Computed values

When La2PtSe (space group P4/mmm) is calculated with MACE-MPA-0 (machine-learned potential), the formation energy is -1.54 eV atom⁻¹.
When Sc3InO6 (space group P-3m1, No. 164) is calculated with evGW@r2SCAN, the theoretical Eg is 5.00 eV.
We ran r2SCAN+D3(BJ) on Ba3BPO3 (space group P63/mmc, No. 194) and found that its mean clamped-ion dielectric constant is 4.707 and its direction-averaged n(0) is 2.169.
When SrAuSi2P3 (space group P21/m, No. 11) is calculated with HISS, the me* is 0.52 mₑ.
When Al3B2As5 (space group Imm2, No. 44) is calculated with rVV10 (remark: doubtful: it includes the strain energy of another functional's geometry), the formation energy is -0.12 eV atom⁻¹.
When YScCTe (space group P-6m2) is calculated with r²SCAN, the volume is 20.3 Å³/atom.
We ran GGA-PBEsol on hexagonal Pd2Ge (shear strain of +3.6% between the [0001] and [11-20] directions) (remark: without LO-TO splitting) and found that its ω_max(Γ) is 253 cm-1.
When ScInAuAl (space group Pmmm) is calculated with TM (remark: doubtful), the mean Fermi speed is 6.861 10⁵ m/s.
When HfTi2InC (space group P4/mmm, No. 123) is calculated with SOGGA, the elastic constant C33 is 345.0 GPa, the elastic constant C44 is 77.10 GPa, the polycrystalline Poisson's ratio ν (Hill average) is 0.247, the longitudinal sound velocity vl (polycrystalline) is 5.861 km/s, the transverse elastic wave velocity in the polycrystal is 3.398 km/s and the Debye characteristic temperature from elastic data is 447.8 K.
When SrLaAuSTe2 (space group Cmcm, No. 63) is calculated with r2SCAN+rVV10 (remark: doubtful), the me* is 0.45 mₑ.
When AlBNP (space group Pmm2, No. 25) is calculated with r²SCAN, the DOS near EF (about ±0.2 eV) is 0.150 states/eV per atom and the mean Fermi speed is 8.857 10⁵ m/s.
We ran HSE on W2Cr3Si (space group Amm2, No. 38) and found that its DOS near EF (about ±0.2 eV) is 0.246 states/eV per atom.
When HfZr3Zn2 (space group P4mm) is calculated with BEEF-vdW, the DOS near EF (about ±0.2 eV) is 1.015 states/eV per atom.
We ran HSE06+D3(BJ) on VTe2 (vanadium ditelluride) (space group P-3m1, No. 164) and found that its volume is 23.8 Å³/atom. In experiments on VTe2 (C2/m), the volume is 24.47 Å³/atom (diffraction).
When Zn4InGaO7 (space group P63/mmc, No. 194) ([1-100] axis strained by +3%, remaining dimensions unchanged) is calculated with GGA-PBEsol (remark: doubtful), the static relative permittivity is 11.8.
When ZrTi2Pt3GeSi2 (space group Cm, No. 8) is calculated with GGA-PBEsol, the maximum zone-centre vibrational frequency of the computational cell is 350.2 cm-1 and the energy of mixing ΔE_mix (reference states: Ti3Pt3GeSi2 and Zr3Pt3GeSi2, both in space group Imm2) is 10.87 meV atom⁻¹.
When ZnBiAsSe (space group R3m, No. 160) is calculated with RPA@r2SCAN, the formation energy is -0.31 eV atom⁻¹.
When BaSrYAsO6 (space group F-43m, No. 216) is calculated with DD-PBE0, the theoretical Eg is 6.38 eV.
We ran PET-OMAD-S (machine-learned potential) on ZrNbSe4 (space group I-4m2, No. 119) (uniaxial strain ∥ [001]: -1.5%) and found that its energy difference ΔE with respect to the unstrained lattice is 1.174 meV atom⁻¹ and its σ_uniaxial (tensile > 0) is -1.149 GPa.
When RuNi3 (space group I4/mmm, No. 139) is calculated with r²SCAN, the minimum optical phonon frequency ω_min at the Γ point (imaginary modes negative) is 201.3 cm-1.
We ran GGA-PBEsol on wurtzite gallium antimonide (space group P63mc, No. 186) and found that its volume is 28.5 Å³/atom.
We ran MACE-MPA-0 (machine-learned potential) on MgHf2Ti (space group P4/mmm, No. 123) and found that its bulk modulus B0 is 92 GPa.
We ran rSCAN on BaZn2Al2 (space group P4/mmm, No. 123) and found that its DOS near EF (about ±0.2 eV) is 0.361 states/eV per atom.
When TaCoRh (space group C2/m) (-1% biaxial strain in the (001) plane) is calculated with r²SCAN, the maximum first-shell bond length around rhodium is 2.766 Å and the strain perpendicular to the (001) plane is 0.897 %.
We ran r²SCAN on NbW3Mo6 (space group Amm2, No. 38) and found that its mass density is 12.73 g/cm3, its average nearest-neighbour interatomic distance is 2.735 Å, its unit-cell parameter a is 4.480 Å, its b lattice parameter is 4.483 Å, its c is 15.85 Å and its average distance from W to its 8 nearest neighbors is 2.746 Å.
When BaTa2O6 (space group P-31m) is calculated with GGA-PBEsol, the minimum optical phonon frequency ω_min at the Γ point (imaginary modes negative) is 32.29 cm-1, the mean clamped-ion dielectric constant is 4.048, the Tr(κL)/3 at 300 K is 3.340 W/(m·K), the lattice thermal conductivity perpendicular to the c axis at 300 K is 4.072 W/(m·K), the lattice thermal conductivity κL along c at 300 K is 1.877 W/(m·K) and the Tr(κL)/3 at 300 K with zero isotopic mass variance is 3.344 W/(m·K).
When MgSn2Se2Te (space group P3m1, No. 156) is calculated with PET-OMAD-S (machine-learned potential) (remark: without LO-TO splitting), the ω_max(Γ) is 213 cm-1.
We ran HISS+SOC on Ir2ZnSi (space group P4/mmm) and found that its theoretical Eg is 0.00 eV.
When InAl3Sb4 (space group I-42m, No. 121) (under biaxial strain of +2% in the (100) plane, other dimensions fixed) is calculated with HSE, the theoretical smallest direct gap is 1.308 eV.
We ran r2SCAN+SOC on MnCo3Al2 (space group P4/mmm, No. 123) and found that its DOS near EF (about ±0.4 eV) is 0.578 states/eV per atom, its maximum atom-resolved spin moment is 3.208 μB and its highest atom-resolved orbital moment mL in absolute value is 0.023 μB.
We ran GGA-PBEsol on TaMoGe2Si2 (space group Amm2, No. 38) and found that its bulk modulus B0 is 187 GPa.
When K2Li4AsSb (space group Pmm2) is calculated with PET-MAD-S 1.6 (machine-learned potential), the bulk modulus B0 is 21 GPa.